Simulation summary

Zr8MgAl (#83) was studied in TM, where its V/N equals 21.9 Å^3/atom.
TaAlSn (#74) was studied in r2SCAN-L, where its V/N equals 22.8 Å^3/atom.
Within rev-vdW-DF2, PtNi2Si4 (#166) (3 GPa) is found to have a V/N of 13.6 Å^3/atom.
Within SevenNet-l3i5 (machine-learned potential), Cd5HgTe6 (#157) is found to have a V/N of 36.5 Å^3/atom.
Within PET-MAD-S 1.6 (machine-learned potential), ordered CaS0.5Se0.5 (#166) (uniaxially strained by +0.75% along [0001]) is found to have a V/N of 24.8 Å^3/atom.
Within r2SCAN+D3(BJ)-ATM+SOC, krypton (#223) is found to have a V/N of 49.7 Å^3/atom.
TiAl4 (#139) was studied in EAM (force field), where its V/N equals 16.9 Å^3/atom.
Within r²SCAN, InP (P42/mnm) is found to have a V/N of 27.1 Å^3/atom. Experiment gives InP (F-43m) a volume of 25.27 Å³/atom (diffraction).
Within PBEsol, LiZrRhGe (#216) is found to have a V/N of 14.8 Å^3/atom.
Rh2CuAl (#225) was studied in HSE06, where its V/N equals 12.9 Å^3/atom.
Within HSE06, CoPtF6 (#148) (+1.6% (10-10) biaxial strain) is found to have a V/N of 13.3 Å^3/atom. In experiments on unstrained CoPtF6 (R-3), the volume is 12.46 Å³/atom (diffraction).
Within LDA, MnP-type rhodium monoarsenide is found to have a V/N of 15.1 Å^3/atom. In experiments on RhAs (Pnma), the volume is 15.09 Å³/atom (diffraction).
Within HSE06, ZrRuSe (F-43m) is found to have a V/N of 18.4 Å^3/atom.
Within PBEsol, Nb2RuCu (#65) is found to have a V/N of 15.0 Å^3/atom.
Ta2MoLi (#123) was studied in LDA, where its V/N equals 15.3 Å^3/atom.
Sc3AgAl2 (P4/mmm) was studied in r2SCAN-L, where its V/N equals 19.4 Å^3/atom.
TiNi5 (#65) (uniaxially strained by -1% along [001]) was studied in HSE06, where its V/N equals 11.0 Å^3/atom.
Within r2SCAN+SOC, AlPS2Se2 (#1) is found to have a V/N of 24.9 Å^3/atom.
MgPb2Sn2Te5 (#44) was studied in PBEsol, where its V/N equals 31.1 Å^3/atom.
Ga6N2P3As (P3m1) was studied in r2SCAN-L, where its V/N equals 17.6 Å^3/atom.
Cd3HgSeS2Te (#8) was studied in PET-MAD-S 1.6 (machine-learned potential), where its V/N equals 28.6 Å^3/atom.
Within r²SCAN, Al2BAs3 (#119) (4 GPa) is found to have a V/N of 18.9 Å^3/atom.
Within WC, 3R beta-CuCNS is found to have a V/N of 17.0 Å^3/atom. Measurements on CuCNS (Pbca) find a volume of 16.53 Å³/atom (diffraction).
Within WC, InGaAs2 (Cmmm) is found to have a V/N of 27.0 Å^3/atom.